Simulation summary

1. BaB2S4 in Cc, no. 9: r2SCAN+rVV10 total magnetic moment per atom 0.00 μB/atom
2. Cr2Rh3 in Cmcm, no. 63: r2SCAN cell volume per atom 13.5 Å^3/atom
3. Ba2VO4 in P21/c, no. 14: r2SCAN+U heat of formation -2.96 eV per atom
4. NdTiGe in P4/nmm, double counting: fixed, bands: pbesol, kelvin: 600: PBEsol+DMFT at 600 K with a fixed double counting, paramagnetic (remark: 4f levels left out; 4f moments left out) band gap of the paramagnetic state from DMFT 0.0 eV, m*/m_band (DMFT) 1.24, linear specific-heat coefficient γ (DMFT, per f.u.) 13.3 mJ/(mol K²), largest long-lived local moment along one axis in paramagnetic DMFT 0.37 Bohr magnetons, maximum instantaneous local moment along a single axis (DMFT) 1.66 Bohr magnetons
5. Th2AlSi2 in P4/mbm, no. 127: the RPA on the volume (on r2SCAN's orbitals) RPA atomic volume 22.45 Å^3/atom
6. Ag2MgSiSe3S in Pc: r2SCAN modulus of rigidity 15 GPa, E-modulus 41 GPa
7. MgCdZn2S4 in I-42m: HSE06 calculated min. direct gap 3.21 eV
8. CsNiCl3-type CsCdBr3: r2SCAN+U heat of formation -1.50 eV per atom [experimental value: formation enthalpy -743 kJ/mol (powder, 298.1 K, solution calorimetry)]
9. Ra2Cu2VF12 in P-1, no. 2: r2SCAN+U bulk modulus B 56 GPa
10. (001) V3Cr2 surface in I4/mmm, no. 139: r2SCAN surface energy σ 2.45 J/m²
11. pyrochlore Y2Hf2O7: r2SCAN heat of formation -3.83 eV per atom
12. NaSbI4 in C2/m, no. 12: derived from diffusion Monte Carlo on cohesion (with LDA's fixed nodes) and from the RPA on formation and cohesion (on r2SCAN's orbitals) amount by which the random phase approximation underestimates the cohesive energy 0.10 eV per atom